First-principles data

We ran r²SCAN on calcium zirconate (CaZrO3) (space group R-3c, no. 167) and found that its calculated bandgap energy is 4.47 eV. When Cr2ZrO8 (space group Pmn21, no. 31) is calculated with HSE06, the calculated bandgap energy is 3.60 eV. We ran r²SCAN on LaHfTa3O11 (space group C2, no. 5) and found that its calculated bandgap energy is 3.90 eV. When Ag5UCl12 (space group P-1) is calculated with r²SCAN+rVV10, the calculated bandgap energy is 0.00 eV. When K3U2ZrS6 (space group C2/m, no. 12) is calculated with HSE06, the calculated bandgap energy is 0.00 eV. When C20H16 (space group P-1) is calculated with HSE06, the calculated bandgap energy is 3.71 eV. When SrCa5S6 (space group C2/m, no. 12) is calculated with HSE06, the calculated bandgap energy is 3.42 eV. We ran HSE06 on CsLa2CuS4 (space group Cmcm) and found that its calculated bandgap energy is 1.96 eV. When NaCdSe (space group P-1, no. 2) is calculated with r²SCAN+rVV10, the calculated bandgap energy is 1.46 eV. We ran r²SCAN+U on BaSrFe4O8 (space group P-31m, no. 162) and found that its calculated bandgap energy is 3.66 eV. We ran HSE06 on AgScZrS4 (space group Imma, no. 74) and found that its calculated bandgap energy is 1.39 eV. We ran HSE06 on Ba2NdNbO6 (space group C2/m) (remark: 4f levels left out) and found that its calculated bandgap energy is 4.56 eV. In experiments on Ba2NdNbO6 (C2/m), the band gap is 3.9 eV (nanostructure, UV-visible absorption). We ran HSE06 on Zr2Te2Se (space group P-3m1, no. 164) and found that its calculated bandgap energy is 0.00 eV. When Sc2Zr (space group R32) is calculated with r²SCAN, the calculated bandgap energy is 0.00 eV. We ran HSE06 on Cs2CaPaSe4 (space group P2/m, no. 10) and found that its calculated bandgap energy is 2.08 eV. We ran r²SCAN on Cs2TeF6 (space group P63mc) and found that its calculated bandgap energy is 4.78 eV. We ran r²SCAN on YMgAgAl (space group F-43m, no. 216) and found that its calculated bandgap energy is 0.00 eV. When RbAtBr2 (space group R-3m, no. 166) is calculated with r²SCAN+rVV10, the calculated bandgap energy is 2.02 eV. We ran HSE06 on NaSO2 (space group P2/c, no. 13) and found that its calculated bandgap energy is 3.46 eV. We ran HSE06 on RaMg2RuH8 (space group P42/mmc, no. 131) and found that its calculated bandgap energy is 3.24 eV. We ran HSE06 on PbVO2(SeO3)F (space group Pbca) and found that its calculated bandgap energy is 4.05 eV. Experiment gives PbVO2(SeO3)F (orthorhombic) a band gap of 2.69 eV. When CrGa3 (space group P42/mnm, no. 136) is calculated with HSE06, the calculated bandgap energy is 0.55 eV. We ran HSE06 on Pd9Bi2Te (space group P4/mmm, no. 123) and found that its calculated bandgap energy is 0.00 eV. We ran HSE06 on TlMgSbS3 (space group P21/m) and found that its calculated bandgap energy is 2.02 eV.